First-principles data

orthorhombic PdPtGe2 (space group Pmn2_1) (-0.75% equibiaxial strain in (001)) was studied in r²SCAN, where its mean atomic volume equals 16.2 Å3/atom.

Within PET-OMAD-S (machine-learned potential), In3AlAs2Sb2 (space group P3m1) is found to have a mean atomic volume of 29.9 Å3/atom.

Cd6Mg2Se5Te3 (space group P3m1) was studied in PET-OMAD-S (machine-learned potential), where its mean atomic volume equals 30.0 Å3/atom.

tetragonal AlNiCoTi (space group P4_222) was studied in MACE-MPA-0 (machine-learned potential), where its mean atomic volume equals 12.7 Å3/atom.

Within r²SCAN, triclinic Sn4K2SeS7 (space group P1) (+2% equibiaxial strain in (010)) is found to have a mean atomic volume of 31.3 Å3/atom.

HfMo3Se2Te6 (space group P3m1) (-1.2% uniaxial strain along [0001]) was studied in r²SCAN+rVV10, where its mean atomic volume equals 25.3 Å3/atom.

monoclinic C4H4N6S2 (space group C2/c) (P = 2 GPa) was studied in r²SCAN+rVV10, where its mean atomic volume equals 10.2 Å3/atom. In experiments on C4H4N6S2 (C2/c) at ambient pressure, the volume is 11.82 Å³/atom (293 K, diffraction).

Within rVV10, triclinic C10H12N2O4 (space group P-1) is found to have a mean atomic volume of 8.6 Å3/atom. As measured, it has a volume of 9.23 Å³/atom (294 K, diffraction).

Ge2Bi2Te5 (space group P1) was studied in HSE06, where its mean atomic volume equals 33.3 Å3/atom.

Within PBEsol, BaHfAs2 (space group P63/mmc) is found to have a mean atomic volume of 25.6 Å3/atom.

tetragonal CuRuC5N6O (space group I4mm) was studied in HSE06, where its mean atomic volume equals 21.4 Å3/atom.

Within MACE-MPA-0+D3(BJ) (machine-learned potential), orthorhombic Ta2Sr2O7 (space group Cmcm) is found to have a mean atomic volume of 14.2 Å3/atom. As measured, Ta2Sr2O7 (Cmc21) has a volume of 13.84 Å³/atom (diffraction).

Within HSE06, MgHgZn2TeSe3 (space group Cm) (-1.5% biaxial strain in the (001) plane) is found to have a mean atomic volume of 26.5 Å3/atom.

Co3Pd2Si5 (space group P4/mmm) was studied in PET-OMat-S (machine-learned potential), where its mean atomic volume equals 12.2 Å3/atom.

Cu2NiSn (space group P4/mmm) (-4.5% uniaxial strain along [110]) was studied in rMS-RPBEl, where its mean atomic volume equals 13.2 Å3/atom. As measured, unstrained Cu2NiSn (Fm-3m) has a volume of 13.26 Å³/atom (diffraction).

trigonal AlNiCo (space group P3m1) was studied in HSE06 (remark: doubtful: the cell isn't fully relaxed), where its mean atomic volume equals 12.9 Å3/atom.